When cubic HgLiP (F-43m) is calculated with PET-OMAD-S (machine-learned potential), the mean atomic volume is 19 Å^3/atom.

When tetragonal AlCuAgTi (P4mm) is calculated with EAM (force field), the second-order elastic constant C44 is 47.83 GPa, the νH is 0.359, the longitudinal sound velocity vl (polycrystalline) is 4.765 km s⁻¹, the vt (polycrystal) is 2.234 km s⁻¹ and the ΘD (elastic) is 296.3 K.

We ran PBEsol on tetragonal Al2GaScN4 (I-4) and found that its second-order elastic constant C13 is 152.3 GPa, its second-order elastic constant C33 is 228.9 GPa, its second-order elastic constant C44 is 116.4 GPa, its νH is 0.312, its longitudinal sound velocity vl (polycrystalline) is 8.409 km s⁻¹ and its vt (polycrystal) is 4.398 km s⁻¹.

When hexagonal Nb2TiN3 (P-6m2) is calculated with PBEsol, the mean atomic volume is 10 Å^3/atom.

When trigonal AlYN2 (P3m1) ((0001) plane strained biaxially by +3%, remaining dimensions unchanged) is calculated with PBEsol (remark: doubtful), the harmonic average of the effective mass of holes over crystal directions is 2.673 mₑ.

We ran LDA on rock-salt calcium monosulfide (-0.75% (001) biaxial strain) and found that its mean atomic volume is 21 Å^3/atom. In experiments on unstrained CaS (Fm-3m), the volume is 23.03 Å³/atom (diffraction).

When zircon-type hafnium(IV) silicate is calculated with BLYP, the theoretical band gap Eg is 5.6 eV. When HfSiO4 (amorphous) is measured, the band gap is 6.0 eV.

When CuAu-ordered AlGaN2 (+0.5% (001) biaxial strain) is calculated with HSE06@PBE, the theoretical band gap Eg is 4.1 eV.

We ran LDA on rhombohedral magnesium carbodiimide (MgCN2) (R-3m) (remark: without LO-TO splitting) and found that its top zone-centre optical mode is 2184 1/cm.

We ran PBEsol on zinc-blende ZnSe (F-43m) (+1.6% biaxial strain in the (001) plane) and found that its strain energy Es is 2.559 meV per atom and its mean in-plane stress σ∥ (positive = tensile) is 1.196 GPa.

When bcc elemental tantalum (pressure: 4.5 GPa) is calculated with PBEsol, the mean atomic volume is 17 Å^3/atom. Experimentally, Ta (Im-3m) at ambient pressure has a volume of 18.06 Å³/atom (diffraction).

We ran PET-MAD-S 1.6 (machine-learned potential) on ScYGaN3 (P3m1) (remark: without LO-TO splitting) and found that its top zone-centre optical mode is 665 1/cm.

When cubic Y3LaS4 (Pm-3m) is calculated with PET-OMAD-S (machine-learned potential), the vt (polycrystal) is 2.617 km s⁻¹ and the ΘD (elastic) is 314.4 K.

We ran r2SCAN on delafossite CuLaO2 (R-3m) and found that its CBM effective mass is 0.75 mₑ.

When antifluorite dilithium selenide (Fm-3m) (uniaxial strain ε = -2% along [111]) is calculated with HSE06@PBE, the theoretical min. direct gap is 4.381 eV.

When 3R-silver indium oxide (+3.6% (0001) biaxial strain) is calculated with PBEsol, the strain perpendicular to the (0001) plane is -2.048 %.

When AlB2-type YB2 (P6/mmm) (-3.6% biaxial strain in the (0001) plane) is calculated with r2SCAN, the 300 K lattice-scattering resistivity in the basal plane is 11.70 μΩ cm, the c-axis resistivity due to electron-phonon scattering at room temperature is 15.30 μΩ cm, the λ is 0.446 and the electronic mean free path ℓ at room temperature is 9.929 nm. In experiments on unstrained YB2 (P6/mmm), the resistivity is 39 μΩ cm (single crystal, in the basal plane, 293 K) and the resistivity is 39 μΩ cm (298 K).

We ran HSE06@PBE on LuYO3 (P3m1) (on the lattice of LaYO3) and found that its theoretical min. direct gap is 5.242 eV.

We ran PBE on rhombohedral InNaSe2 (R-3m) ((0001) plane strained biaxially by +3.6%, remaining dimensions unchanged) and found that its strain energy Es is 19.85 meV per atom and its mean in-plane stress σ∥ (positive = tensile) is 3.212 GPa.

When orthorhombic SiGeO4 (Cmmm) is calculated with MS2, the CBM effective mass is 0.33 mₑ.

We ran PBEsol on cubic potassium iodide (KI) (Pm-3m) and found that its harmonic average of the effective mass of holes over crystal directions is 0.773 mₑ, its Hill-averaged shear modulus GH is 7.25 GPa, its Hill Young's modulus EH is 18.68 GPa, its second-order elastic constant C11 is 35.32 GPa and its second-order elastic constant C12 is 4.35 GPa. When KI (Fm-3m) is measured, the Young's modulus is 14 GPa. When KI (cubic, Fm-3m) is measured, the shear modulus is 6.2 GPa.

When perovskite caesium cadmium fluoride (+2% (001) biaxial strain) is calculated with rSCAN (remark: doubtful), the harmonic average of the effective mass of holes over crystal directions is 0.964 mₑ.

When tetragonal MoSiC2 (P-4m2) is calculated with PBEsol, the formation energy is 0.3 eV per atom.

When cubic AgRb3Br4 (Pm-3m) is calculated with LDA (remark: doubtful: it includes the strain energy of another functional's geometry), the enthalpy of mixing ΔH_mix from the Fm-3m end members RbBr and AgBr is 121.9 meV per atom.

We ran r2SCAN on rhombohedral KNbO3 (R3m) (+1% uniaxial strain along [0001]) and found that its theoretical band gap Eg is 2.6 eV.

When Heusler SnFe2Ti (Fm-3m) is calculated with r²SCAN+rVV10, the theoretical min. direct gap is 0.400 eV.

When B2 AlIr (Pm-3m) (-0.5% (001) biaxial strain) is calculated with r2SCAN, the min. optical phonon freq. at Γ (imag. as negative) is 297.9 1/cm, the 300 K lattice-scattering resistivity in the basal plane is 3.305 μΩ cm, the c-axis resistivity due to electron-phonon scattering at room temperature is 3.327 μΩ cm, the λ is 0.101 and the electronic mean free path ℓ at room temperature is 122.5 nm.

When 2H-elemental silicon is calculated with PBEsol, the Hill-averaged shear modulus GH is 60.97 GPa, the Hill Young's modulus EH is 150.2 GPa, the second-order elastic constant C11 is 185.7 GPa, the second-order elastic constant C12 is 53.46 GPa and the second-order elastic constant C13 is 37.83 GPa. As measured, Si (Fd-3m) has a shear modulus of 64.5 GPa. As measured, Si (diamond cubic, Fd-3m) has a Young's modulus of 179 GPa (298 K).

We ran PET-OMAD-S (machine-learned potential) on wurtzite aluminium antimonide and found that its mean atomic volume is 29 Å^3/atom. Experimentally, AlSb (F-43m) has a volume of 28.86 Å³/atom (diffraction).

We ran PBEsol on NbTiCN (P3m1) (on the lattice of NbMoCN) and found that its DOS near EF (about ±0.2 eV) is 0.600 states/eV per atom, its mean magnitude of the group velocity on the Fermi surface is 3.145 10⁵ m/s, its Drude plasma energy ħω_p averaged over directions is 4.338 eV, its in-plane Drude plasma frequency is 4.787 eV, its Drude ħω_p (c-axis component) is 3.262 eV and its direction-averaged ρλ is 9.575 10⁻¹⁶ Ω m².

We ran PBEsol on cubic palladium (Pd) (Fm-3m) and found that its bulk modulus is 204 GPa. Experiment gives Pd (Fm-3m) a bulk modulus of 189 GPa (fcc).

We ran PBE on rhombohedral Hf2CN (R3m) and found that its DOS near EF (about ±0.2 eV) is 0.323 states/eV per atom and its mean magnitude of the group velocity on the Fermi surface is 5.272 10⁵ m/s.